First-principles data

MoW<sub>3</sub>SSe<sub>7</sub> [Cm, #8] by r²SCAN+D3(BJ) → mean atomic volume 20.2 Å³ per atom
intermetallic Sr<sub>2</sub>Rh<sub>4</sub>NiBi<sub>3</sub> [P-4m2, #115] by MACE-MPA-0 (machine-learned potential) → mean atomic volume 22.5 Å³ per atom
Sb<sub>4</sub>Te<sub>3</sub> [R-3m, #166], uniaxial strain ε = -1.5% along [11-20] by DFT-LDA → mean atomic volume 30.7 Å³ per atom
CaLaY<sub>2</sub>Te<sub>4</sub> (calcium lanthanum yttrium telluride) [P2/m, #10] by DFT (r2SCAN) → mean atomic volume 31.2 Å³ per atom
intermetallic CrCo [Pnma, #62], under 5 GPa pressure by PET-MAD-S 1.6 (machine-learned potential) → mean atomic volume 10.3 Å³ per atom
CuC2N3 [Pnma], +2% biaxial strain in the (001) plane by DFT (r2SCAN) → mean atomic volume 13.9 Å³ per atom
intermetallic Hf<sub>6</sub>SnBi<sub>2</sub> [P-62m, #189], ordering with P-62m symmetry, 50% of pairs unlike by PET-MAD-S 1.6 (machine-learned potential) → mean atomic volume 22.8 Å³ per atom
TaNi3 [Pmmn], -1% uniaxial strain along [100] by DFT (r2SCAN) → mean atomic volume 12.0 Å³ per atom; vs measured: unstrained TaNi3 (Pmmn): volume 12.22 Å³/atom (diffraction)
AsI<sub>2</sub> [P-1, #2] by HSE06+D3(BJ) → mean atomic volume 35.3 Å³ per atom
Cd2Hg2SSe3 [P3m1] by Stillinger-Weber (force field) → mean atomic volume 27.1 Å³ per atom
intermetallic NiPd<sub>3</sub>Au<sub>3</sub>Al [Ama2, #40] by SevenNet-0 (machine-learned potential) (remark: doubtful: it relaxed to a cell whose proportions differ from the given one's by over 8%) → mean atomic volume 15.6 Å³ per atom
Nb<sub>2</sub>Mo<sub>3</sub>N<sub>5</sub> (niobium molybdenum nitride) [P-6m2, #187] by vdW-DF3-opt1 → mean atomic volume 10.3 Å³ per atom
La<sub>3</sub>Ru<sub>2</sub>Ge<sub>3</sub> (lanthanum ruthenium germanide) [C2/m, #12] by DFT (r2SCAN) → mean atomic volume 23.6 Å³ per atom
SnSb<sub>6</sub>Te<sub>10</sub> [R-3m, #166] by r²SCAN+D3(BJ)-ATM → mean atomic volume 32.9 Å³ per atom
intermetallic Ir<sub>5</sub>GaAl<sub>4</sub> [P4/mmm, #123] by DFT (r2SCAN) → mean atomic volume 13.5 Å³ per atom
N-niobium(V) oxide by DFT (r2SCAN) → mean atomic volume 14.1 Å³ per atom; vs measured: Nb2O5 (C2/c): volume 11.91 Å³/atom (diffraction)